Computed values

When La₂Ir₃RhGe₄ (space group P-4m2, tetragonal) (at 20 GPa) is calculated with MGGAC (remark: doubtful), the refractive index at 589 nm is 2.876.
Experiment gives Na2UF6 (P3) a volume of 13.01 Å³/atom (diffraction). When β2-Na₂UF₆ is calculated with GAM, the volume is 13 Å³/atom.
When CV2 (Pbcn) is measured, the volume is 10.99 Å³/atom (diffraction). When CV2 (space group P-3m1) is calculated with r²SCAN, the volume is 11 Å³/atom.
We ran HSE12 on Sr₂Pd₃ZnGe₄ (space group P-4m2, tetragonal) and found that its density of states within about 0.2 eV of the Fermi level is 0.330 states/eV per atom.
We ran r²SCAN on ZrPb₂ (space group Fddd, orthorhombic) and found that its density of states within about 0.4 eV of the Fermi level is 0.585 states/eV per atom.
When Y₃Pt₂Ni₃ (space group P-62m, hexagonal) is calculated with BEEF-vdW, the energy of formation is -0.7 eV/atom.
We ran HSE06+D3(BJ) on C₂₆H₂₆S₂ (space group P-1, triclinic) (at 4 GPa) (remark: doubtful: the cell isn't fully relaxed) and found that its calculated smallest direct gap is 2.865 eV and its hole mass (harmonic mean over directions) is 1.162 m_e.
When V4NbGa3 (space group I4/mmm) is calculated with r²SCAN, the energy of formation is -0.1 eV/atom.
We ran HSE on HfZr₂TiN₄ (space group C2, monoclinic) (remark: doubtful: it includes the strain energy of another functional's geometry) and found that its energy of formation is -1.8 eV/atom.
When CsNa2TaSe3O (space group Cm) (at 1 GPa) is calculated with r²SCAN (remark: doubtful), the mean electron mass is 2.02 m_e.
When LaZr2Ru2 (space group I4/mmm) is calculated with r²SCAN+rVV10 (remark: doubtful), the density of states within about 0.2 eV of the Fermi level is 0.836 states/eV per atom.
We ran PET-OMat-S (machine-learned potential) on Ba6MgCu (space group I4/mmm) (remark: without LO-TO splitting) and found that its top optical phonon is 163 cm-1.